Calculated properties

At the PBEsol+DMFT level, 3R-NbS2 shows a largest lasting moment of a d shell in the paramagnet of 0.270 μB, a largest instantaneous moment of a d shell of 1.690 μB and a mass enhancement of the quasiparticles of 1.178.
At the SevenNet-l3i5 (machine-learned potential) level, NaAu3TiTe4 (P-43m, #215) (remark: without LO-TO splitting) shows a highest zone-center phonon frequency of 224 cm-1.
According to r²SCAN, LaInSe3 (Pnma, #62) has a volume of 26.9 Å³/atom.
According to PBEsol, ordered Zr2Sn0.25Ge0.75 (I4mm, #107) has a volume of 20.2 Å³/atom.
According to r²SCAN, Mg2Cd3SSe4 (R3m, #160) has a static dielectric constant of 8.4.
According to HSE06, MgCd2Se3 (Cmc21, #36) has a computed smallest direct gap of 2.223 eV.
According to HSE06, MnCo2Al4 (R-3m) (remark: not the ground state) has a computed band gap of 0.00 eV.
Experiment gives unstrained SiO2 (P41212) a volume of 14.27 Å³/atom (diffraction). According to PBEsol, alpha-cristobalite SiO2 (P41212, #92) (+2% biaxial strain parallel to (100)) has a volume of 15.6 Å³/atom.
According to PBEsol, Cs2BaCd2Se4 (C2/m, #12) (+2.4% uniaxial deformation along [100]) has a volume of 34.6 Å³/atom.
According to TASK, K3RbAg2Bi2 (Pm, #6) has a mean electron effective mass of 0.50 m_e.
According to PBEsol, BaHfSiO5 (C2/c, #15) has a volume of 14.1 Å³/atom.
According to PET-OMAD-S (machine-learned potential), HfCoNiSi3 (R3m) (+0.5% biaxial strain in the (0001) plane) has a volume of 14.4 Å³/atom.